Computed values

crystal; symmetry; case; theory; result; experiment
Ag5TiS4; P-1; -; r2SCAN+rVV10; computed energy gap 0.00 eV; -
V2FeB2; P4/mbm; u: 6.6, double counting: fixed, bands: r2scan, kelvin: 600; r2SCAN+DMFT at 600 K with U = 6.6 eV and a fixed double counting; spectral weight on magnetic ions normalised to the total at the poorer edge of the DMFT energy gap, assigned 0 if there is no gap or a broad band sets it 0.00 %; -
Sb2Po2Se; R-3m; -; rev-vdW-DF2; average volume per atom 32.4 A^3/atom; -
KCaAl2F9; C2221; -; HSE06; computed energy gap 9.75 eV; -
barium trisulfide; P4bm; -; HSEsol; net magnetic moment μ 0.00 Bohr magnetons per atom; -
Sc2SeS; R3m; -; r2SCAN; "D_calc 4.38 g/cc; E_hull (compound itself excluded from the hull) 39 meV atom⁻¹; D(EF) 0.14 per eV per atom"; -
Sc2SnS4; P2/m; -; the learned potential PET-MAD, at its own relaxed structure and not DFT's; "equilibrium volume predicted by a machine-learned interatomic potential 23.10 A^3/atom; ML-potential energy of formation for structures optimised with the same potential -1.666 eV per atom; MLIP energy above competing phases (MLIP-relaxed structures) 45 meV atom⁻¹"; -
GdPaO4; R-3m; -; r2SCAN; "D_calc 9.43 g/cc; E_hull (compound itself excluded from the hull) -176 meV atom⁻¹; E_coh 7.60 eV per atom"; -
SrFe4Sb12; Im-3; -; r2SCAN; computed energy gap 0.00 eV; band gap 0 eV (filled skutterudite, a metal, no gap)
InGaSb2; C2/m; -; r2SCAN+rVV10; compression modulus 45 GPa; -
Na2NiH6; Fm-3m; -; r2SCANh; computed energy gap 4.11 eV; -
tetrafluorogermane; I-43m; -; r2SCAN; average volume per atom 15.7 A^3/atom; volume 16.50 Å³/atom (diffraction)
Ni2Mn3O8; C2/m; -; r2SCAN; average volume per atom 9.8 A^3/atom; -
Hf4PtAu2Si; Amm2; -; r2SCAN; net magnetic moment μ 0.00 Bohr magnetons per atom; -
TiFe2Ir3; P-3m1; -; r2SCAN; net magnetic moment μ 0.44 Bohr magnetons per atom; -
Sr5GeP2; P21/c; -; r2SCAN; average volume per atom 32.2 A^3/atom; -
CoGaTaS5; R3m; -; r2SCAN+rVV10; formation energy from the elements -0.82 eV per atom; -
ZnNi2ZrO5; P21/c; -; r2SCAN+U; "largest local moment 1.68 μ_B; saturation magnetic polarisation Js 0.00 T; FM stabilisation energy against the most favourable competing order -79 meV per magnetic atom"; -
TcRu3; P-6m2; -; r2SCAN; "shear modulus of elasticity 201 GPa; elastic modulus (E) 504 GPa"; -
Li5Ni2Sc2RuO10; C2; -; r2SCAN+U; average volume per atom 9.2 A^3/atom; -
MgAl10O16; R3m; -; r2SCAN; "shear modulus of elasticity 113 GPa; elastic modulus (E) 287 GPa"; -
Sr4CaSi2; P63/mmc; -; r2SCAN; formation energy from the elements -0.30 eV per atom; -
CaZrO; P3m1; -; r2SCAN; average volume per atom 17.7 A^3/atom; -
Mn4Zn3Ga2; I4/mmm; -; r2SCAN; average volume per atom 14.6 A^3/atom; -